Computed values

VSn2 in Fddd was studied in r²SCAN, where its theoretical density equals 7.920 g/cm³, its avg. NN distance r_NN equals 2.775 angstrom, its unit cell dimension a equals 5.508 angstrom, its lattice constant b equals 9.410 angstrom, its lattice constant c equals 18.66 angstrom and its shortest distance between tin and a neighbouring atom equals 2.780 angstrom. As measured, it has a = 5.485, b = 9.488, c = 18.667 Å (diffraction, on the paper's own axes).
orthorhombic Bi₂TeO₆ in Cmce, No. 64 (+2% axial strain along [010] at fixed cross-section) was studied in MACE-MPA-0 (machine-learned potential), where its total energy per atom referenced to zero strain equals 2.154 meV/atom and its σ (uniaxial, tension positive) equals 2.463 GPa.